LAK gives cadmium mercury zinc telluride (Cd3HgZn2Te6) (space group Cm) (remark: doubtful: it includes the strain energy of another functional's geometry) a ΔE_f of -0.48 eV per atom.
Experimentally, BaSrTi2O6 (alloy, Pm-3m) has a smallest direct gap of 3.96 eV (film, optical transmittance). PBE+U gives barium strontium titanium oxide (BaSrTi2O6) (space group P4mm) (uniaxially strained by +1.6% along [110]) a calculated min. direct gap of 2.520 eV.
GGA-PBEsol predicts that intermetallic Mo3Fe3Al2 (space group R-3m) has a density of states N(E) averaged over approximately E_F ± 0.2 eV of 0.698 states/eV per atom, a spin polarization P close to the Fermi level of 8.09 % and a maximum local spin moment of 1.948 Bohr magnetons.
rev-vdW-DF2 gives CoNiI4 (space group C2/m) a net spin moment of 0.46 μ_B/atom.
RPBE gives AgCrSeTe (space group R3m) (at 2 GPa) a net spin moment of 0.75 μ_B/atom.
GGA-PBE gives aluminum gallium antimonide (AlGaSb2) (space group P3m1) (remark: doubtful: the gap is so narrow that the bands may be crossed or inverted) a calculated min. direct gap of 0.074 eV.
SevenNet-l3i5 (machine-learned potential) predicts that ZnBi2O6 (space group P42/mnm) has a frequency of the lowest Γ-point optical mode (negative values denote imaginary frequencies) of 56.51 1/cm.
PBE+U gives Eu2SrAlP3 (space group Cmce) a net spin moment of 2.00 μ_B/atom.
GGA-PBEsol predicts that Ta2NbP3 (space group P-62m) has a density of states N(E) averaged over approximately E_F ± 0.4 eV of 0.212 states/eV per atom.
PET-MAD-S 1.6 (machine-learned potential) gives niobium molybdenum telluride (NbMoTe3) (space group P2_1/m) a bulk elastic modulus of 59 GPa.
GGA-PBEsol gives gallium aluminum nitride (GaAl2N3) (space group Cm) (+1.5% equibiaxial strain in (010), other strain components zero) a m_e* of 0.25 m0.
Experiment gives Tl2SiSe3 (phase not stated) a band gap of 2.1 eV. HSE predicts that Tl2SiSe3 (space group P-1) has a calculated bandgap energy of 2.02 eV.
SevenNet-l3i5 (machine-learned potential) predicts that intermetallic MnCoPd3Ni3 (space group P-4m2) (uniaxially strained by +1% along [001]) has an E_strained − E_unstrained of 0.455 meV atom⁻¹ and a stress along the uniaxial loading direction (positive for tension) of 1.149 GPa.
Measurements on AlSb (F-43m) find a static permittivity of 11 (300 K). GGA-PBEsol gives wurtzite AlSb (space group P63mc) (remark: doubtful) a low-frequency dielectric constant of 13.0.
PBEsol+U gives Mg5ZnO6 (space group C2/m) (+4.5% shear strain between [001] and [010]) (remark: doubtful) a directionally averaged hole effective mass (harmonic mean) of 2.012 m0.
GFN1-xTB (tight binding) gives niobium tungsten molybdenum selenide (NbW2MoSe8) (space group Pmm2) (uniaxially strained by +3% along [001]) an average volume per atom of 19.1 Å3/atom.
PBE+D3(BJ) gives NbMoS4 (space group R3m) (-0.8% uniaxial strain along [1-100]) a mean transverse strain ε_trans of 0.188 %.
revTPSS gives sodium lithium mercury telluride (NaLiHg2Te2) (space group P-3m1) a density of states N(E) averaged over approximately E_F ± 0.2 eV of 0.423 states/eV per atom.
Experimentally, unstrained SiO2 (Fd-3m) has a volume of 15.04 Å³/atom (diffraction). non-SCC DFTB (tight binding) predicts that SiO2 (space group Fd-3m) (biaxial ε_∥ = -1%, (111) plane) has an average volume per atom of 16.0 Å3/atom.
As measured, HgI (I4/mmm) at ambient pressure has a volume of 34.92 Å³/atom (150 K, diffraction). r²SCAN+D3(BJ) predicts that moschelite (HgI) (at 3 gigapascals) has an average volume per atom of 31.6 Å3/atom.
WC predicts that tantalum titanium silicide (TaTi3Si4) (space group Pmmm) has a density of states N(E) averaged over approximately E_F ± 0.2 eV of 0.597 states/eV per atom.
GGA-PBEsol predicts that CdMnSSe (space group R3m) (biaxial ε_∥ = -2%, (0001) plane) has an ε_⊥ (normal to the (0001) plane) of 1.994 %.
MACE-MPA-0 (machine-learned potential) gives AsNbTe4 (space group Cmmm) (at 0.5 gigapascals) an average volume per atom of 30.3 Å3/atom.
GGA-PBE predicts that hafnium titanium nitride (HfTiN2) (space group P4/mmm) (under +3% shear between [110] and [001]) has a calculated bandgap energy of 0.00 eV.